Calculated properties

| Formula | Space group | Case | Theory | Remark | V/N [Å³ per atom] | experiment |
|---|---|---|---|---|---|---|
| BiO2SbSe2 | Cmmm | - | MACE-MPA-0 (machine-learned potential) | doubtful: it relaxed to a cell whose proportions differ from the given one's by over 8% | 21.7 | - |
| SnSi5 (tin silicide) | I-4m2 | - | PET-MAD-S 1.6 (machine-learned potential) | - | 22.3 | - |
| CoNiTaSi (cobalt nickel tantalum silicide) | P4mm | - | DFT (LDA) | - | 12.1 | - |
| cesium cadmium triiodide | Pm-3m | - | DFT-PBEsol | - | 40.9 | - |
| BSc6SiSn | P-6 | - | BLYP | - | 20.8 | - |
| alpha-lithium aluminate | R-3m | - | DFT-PBE | - | 8.3 | LiAlO2 (P41212): volume = 10.52 Å³/atom (diffraction) |
| Ba2HfZrS6 | P-3m1 | - | DFT-PBE | - | 25.9 | - |
| HfTi2N3 (hafnium titanium nitride) | C2/c | - | RPBE | - | 10.6 | - |
| Cd5S3Se3Zn | P3m1 | biaxially strained by -0.5% in the (0001) plane | Stillinger-Weber (force field) | - | 25.0 | - |
| GST124 | I-4m2 | - | PW91 | - | 32.5 | - |
| ZrNbRu2Si2 | Pm | +2% uniaxial strain along [100] | SCAN | - | 15.2 | - |
| Ba2ZrSnO6 (barium zirconium tin oxide) | Fm-3m | under 8 GPa pressure | rigid-ion Morse (force field) | - | 13.8 | - |
| GeBi4Te7 | P-3m1 | +3.6% uniaxial strain along [11-20] | GFN1-xTB (tight binding) | - | 29.1 | - |
| ordered ZnCl1.5Br0.5 | P3m1 | - | PET-OMat-S+D3(BJ) (machine-learned potential) | - | 22.2 | - |
| tetragonal stannous fluoride | - | - | PET-OMat-S (machine-learned potential) | - | 19.4 | SnF2 (P212121): volume = 18.11 Å³/atom (diffraction) |
| ordered In0.5Ga0.5Sb0.5As0.5 | I2_12_12_1 | - | SevenNet-0 (machine-learned potential) | - | 29.8 | - |